Calculated properties

PET-OMat-S (machine-learned potential) gives BaBi2 intermetallic (Cmcm) a lowest optical phonon at the zone centre (negative if imaginary) of -97.42 cm⁻¹.
MACE-MPA-0 (machine-learned potential) gives indium vanadium selenide (InVSe4) (P21/c) (+1% uniaxial strain along [010], other dimensions held) an energy relative to the unstrained cell of 0.657 meV/atom and a uniaxial stress, positive in tension of 0.914 GPa.
r2SCAN predicts that a freestanding sheet of niobium selenide (NbSe2) (+1% uniaxial strain in its plane, at right angles to a shortest lattice vector) has a density of states within about 0.2 eV of the Fermi level of 0.903 states/eV per atom.
GFN1-xTB (tight binding) predicts that ZrSi4C3Ge2 (R3m) (at 3 GPa) (remark: doubtful: this method may have relaxed the cell to another structure than the given one) has a calculated band gap of 0.00 eV.
PET-OMat-S (machine-learned potential) gives hafnium tin oxide (HfSnO4) (Cmmm) (+0.5% uniaxial strain along [001]) a volume of 12.7 Å³ per atom.
PET-MAD-S 1.6 (machine-learned potential) predicts that Al3PAsSb (P3m1) has a volume of 24.2 Å³ per atom.
PBE gives calcium magnesium lead germanide (Ca2MgPbGe2) (P-4m2) (-2.4% biaxial strain in the (110) plane) a lattice constant a of 5.021 Å, a lattice constant c of 6.652 Å, a density of 4.527 g/cm³, a mean distance to the nearest neighbour of 3.001 Å, a shortest distance from Ca to its first shell of neighbours of 3.045 Å and a longest distance from Ca to its first shell of neighbours of 3.617 Å.
PBE predicts that Sr2Pd5Cd5 intermetallic (P-6m2) (+1.2% biaxial strain in the (0001) plane) has a lattice constant a of 5.818 Å, a lattice constant c of 9.171 Å, a density of 7.841 g/cm³, a mean distance to the nearest neighbour of 2.888 Å, a shortest distance from Pd to its first shell of neighbours of 2.760 Å and a longest distance from Pd to its first shell of neighbours of 3.005 Å.
r2SCAN gives CdSO3 (P21/m) a calculated smallest direct gap of 3.850 eV.
mBJ gives strontium hafnium zirconium oxide (Sr2HfZrO6) (P4/mmm) a calculated smallest direct gap of 4.903 eV.
SevenNet-l3i5 (machine-learned potential) predicts that TaVSiGe (Pmm2) (remark: doubtful: it relaxed to a cell whose proportions differ from the given one's by over 8%) has a lowest optical phonon at the zone centre (negative if imaginary) of -38.88 cm⁻¹.
MACE-MPA-0 (machine-learned potential) gives SrZnAsI (Pmm2) (remark: doubtful: it relaxed to a cell whose proportions differ from the given one's by over 8%) a lowest optical phonon at the zone centre (negative if imaginary) of -41.44 cm⁻¹.
PBE gives GaAlPSb (Pmm2) a lowest optical phonon at the zone centre (negative if imaginary) of 78.54 cm⁻¹.
PBE+D3(BJ) gives tantalum tungsten sulfide (TaWS4) (P-6m2) a density of states within about 0.2 eV of the Fermi level of 0.385 states/eV per atom, a shear modulus (Hill average) of 39.25 GPa, a Young's modulus (Hill average) of 97.49 GPa, an elastic constant C11 of 223.2 GPa, an elastic constant C12 of 61.02 GPa and an elastic constant C13 of 8.65 GPa.
CHGNet 0.3.0 (machine-learned potential) predicts that CaCu5-type LaCo5 (P6/mmm) (+1% biaxial strain in the (0001) plane) has a volume of 14.6 Å³ per atom. Experimentally, unstrained LaCo5 (P6/mmm) has a volume of 14.96 Å³/atom (diffraction).
PET-OMat-S (machine-learned potential) predicts that Ti2AlN (P63/mmc) has a formation energy of -1.20 eV per atom.